Computed values

r2SCAN run on HfZr2SnO8 (space group I-4) finished: computed smallest valence-to-conduction band gap at the same k-point = 4.499 eV
LDA run on Cl5KSn2 (space group I4/mcm, #140) finished: computed smallest valence-to-conduction band gap at the same k-point = 2.732 eV
GW (G0W0 from LDA) run on gamma-BrCu (space group F-43m, #216) finished: computed smallest valence-to-conduction band gap at the same k-point = 1.379 eV; vs measured: optical gap 2.97 eV (the lowest exciton, extrapolated to 0 K)
HSE03 run on CdSb4Te7 (space group P-3m1, #164), on the lattice of GeSb4Te7 finished: computed smallest valence-to-conduction band gap at the same k-point = 0.274 eV
GW (G0W0 from PBE) run on Ga3InS2Se2 (space group P3m1, #156), -2.25% biaxial strain in the (0001) plane finished: computed smallest valence-to-conduction band gap at the same k-point = 2.379 eV
PBEsol run on CsI3Pb (space group P4/mbm, #127) finished: computed smallest valence-to-conduction band gap at the same k-point = 1.323 eV
WC run on GeMg2O6Si (space group Cc, #9) finished: computed smallest valence-to-conduction band gap at the same k-point = 3.403 eV
PBEsol run on Sb2Se2Te, sheet, -1.5% biaxial strain in its plane finished: computed smallest valence-to-conduction band gap at the same k-point = 0.981 eV
HSE06@PBE run on CFKO3Sr (space group P-6m2, #187), +0.75% uniaxial strain along [0001] finished: computed smallest valence-to-conduction band gap at the same k-point = 5.973 eV; vs measured: unstrained CFKO3Sr (P-6m2): optical gap 6.36 eV (single crystal, UV transmission cut-off wavelength)
LDA run on PtS4Sn (space group P2/m, #10) finished: computed smallest valence-to-conduction band gap at the same k-point = 0.977 eV
HSE06 run on BiO2ScSe (space group I4mm, #107) finished: computed smallest valence-to-conduction band gap at the same k-point = 2.709 eV
HSE06 run on InAl2As2Sb (space group Imm2), -0.8% uniaxial strain along [010] finished: computed smallest valence-to-conduction band gap at the same k-point = 1.417 eV
GW (G0W0 from LDA) run on WO3 (space group Pm-3m), +2% biaxial strain in the (110) plane, other dimensions held finished: computed smallest valence-to-conduction band gap at the same k-point = 2.150 eV; vs measured: unstrained WO3 (P21/c): smallest direct gap 3.5 eV (direct optical gap, photoelectrochemical)
PBEsol+D3 run on Tl2Al2SSe3 (space group P3m1), -1.6% uniaxial strain along [1-100] finished: computed smallest valence-to-conduction band gap at the same k-point = 0.611 eV
mBJ run on Hf2O6Zr (space group C222, #21), on the lattice of GeHf2O6 finished: computed smallest valence-to-conduction band gap at the same k-point = 6.912 eV
PBE0@PBE run on MgZn3Te4 (space group Pm) finished: computed smallest valence-to-conduction band gap at the same k-point = 2.921 eV; vs measured: MgZn3Te4 (alloy, F-43m): band gap 2.4 eV (UV-vis-NIR transmittance)
PBE+D3 run on Ga3InSe3Te (space group P3m1, #156), +1.2% shear strain between [1-100] and [11-20] finished: computed smallest valence-to-conduction band gap at the same k-point = 0.223 eV
PBE run on rhombohedral Ca3O5Si (space group R3m, #160) finished: computed smallest valence-to-conduction band gap at the same k-point = 3.328 eV
PBEsol run on Ag2BiO3 (space group Pc, #7), +3.38% shear strain between [100] and [010] (remark: doubtful: it relaxed to a cell whose proportions differ from the given one's by over 8%) finished: computed smallest valence-to-conduction band gap at the same k-point = 0.571 eV; vs measured: Ag2BiO3 (Pnn2): optical gap 1.25 eV (roughly, at an unstated temperature, by spectroscopic ellipsometry, on a polycrystal)
HSE06@PBE run on NaLiAsPN4 (space group I-4), +1.5% uniaxial strain along [001] finished: computed smallest valence-to-conduction band gap at the same k-point = 5.915 eV
HSE03 run on B2HfMgO6 (space group R-3, #148) finished: computed smallest valence-to-conduction band gap at the same k-point = 6.688 eV
HSE06 run on Al2AsIn6P7 (space group P3m1, #156) finished: computed smallest valence-to-conduction band gap at the same k-point = 1.802 eV
GW (G0W0 from PBEsol) run on AgAlO2 (space group P6_3/mmc, #194), +1.5% biaxial strain in the (0001) plane finished: computed smallest valence-to-conduction band gap at the same k-point = 4.112 eV
HSE06@PBE run on BaO6SrZr2 (space group P4/mmm, #123) finished: computed smallest valence-to-conduction band gap at the same k-point = 5.402 eV
LDA run on α-alane (AlH3) finished: computed smallest valence-to-conduction band gap at the same k-point = 1.859 eV; vs measured: optical gap 3.72 eV (powder, UV-vis diffuse reflectance absorption edge)
PBE+D3(BJ) run on InTe (space group P-6m2) finished: computed smallest valence-to-conduction band gap at the same k-point = 0.189 eV; vs measured: InTe (I4/mcm): band gap 0.22 eV (polycrystal, optical absorption)
PBE0@PBE run on alpha-cristobalite GeO2, +1% uniaxial strain along [110], other dimensions held finished: computed smallest valence-to-conduction band gap at the same k-point = 6.071 eV; vs measured: unstrained GeO2 (rutile, P42/mnm): optical gap 5.35 eV (direct-allowed transition)
GLLB-SC run on Sn3GeO8 (space group Pmmm) finished: computed smallest valence-to-conduction band gap at the same k-point = 2.697 eV
PBE0@PBE run on ordered Ga0.5Al0.5N (space group R3m, #160), +0.75% uniaxial strain along [11-20] finished: computed smallest valence-to-conduction band gap at the same k-point = 4.614 eV
PBE+D3(BJ) run on 1T-PtS2 (space group P-3m1, #164), on the lattice of PtSe2 finished: computed smallest valence-to-conduction band gap at the same k-point = 0.558 eV
PBEsol run on AgLuSe2 (space group P2_12_12_1, #19), +2.4% uniaxial strain along [100] finished: computed smallest valence-to-conduction band gap at the same k-point = 1.015 eV
revPBE+D3(BJ) run on ordered GaP0.75As0.25 (space group Cm, #8) finished: computed smallest valence-to-conduction band gap at the same k-point = 1.325 eV